TiMnRh2 intermetallic in Pmmm; PBEsol; net magnetic moment 0.00 μB/atom
lithium manganese chloride Li2MnCl4 in I-42m, +1.6% equibiaxial strain in (001); r²SCAN; net magnetic moment 0.71 μB/atom
RuCo5Cu2 intermetallic in P-6m2, sheared by +2.25% between the [11-20] and [0001] axes; PBEsol; net magnetic moment 0.98 μB/atom
Cu2Sb-type AlMnGe; TASK; net magnetic moment 0.99 μB/atom; vs expt.: saturation moment per atom 0.567 μB (Cu2Sb type)
CrMnPt4Al2 intermetallic in P4/mmm; PBEsol (remark: not the ground state); net magnetic moment 0.93 μB/atom
L12 PtFe3 in Pm-3m; r²SCAN; net magnetic moment 2.34 μB/atom; vs expt.: saturation moment per atom 2.15 μB
Co3CuAl4 intermetallic in Pmmm, fixed Rh3CuAl4 cell; r²SCAN; net magnetic moment 0.32 μB/atom
Cr2BiTe6 in P-31m, spins alternating (0001) planes; PBEsol; net magnetic moment 0.00 μB/atom
cesium manganese iodide CsMnI3 in Pm-3m; PBEsol; net magnetic moment 0.00 μB/atom
C14H24CoN2O15As4 in C2/c, fixed C14H24CoN2O15P4 cell; LDA+U; net magnetic moment 0.05 μB/atom
Ru3CoMn2Ca3As6 in F222; r²SCAN (remark: doubtful); net magnetic moment 0.27 μB/atom
TiMnAu6 intermetallic in C2/m; LDA; net magnetic moment 0.54 μB/atom
Nb2Co4AlGa intermetallic in P4/mmm, ordered P4/mmm structure with 100% unlike-atom pairs; OFR2; net magnetic moment 0.50 μB/atom
Fe6CoPd2Ni3 intermetallic in P4mm; PBEsol; net magnetic moment 1.70 μB/atom
D03 AlFe3; PBEsol+SOC; net magnetic moment 1.45 μB/atom; vs expt.: saturation moment per atom 1.3 μB
LaMnSbO6 in P312, at 9 GPa; PBEsol; net magnetic moment 0.33 μB/atom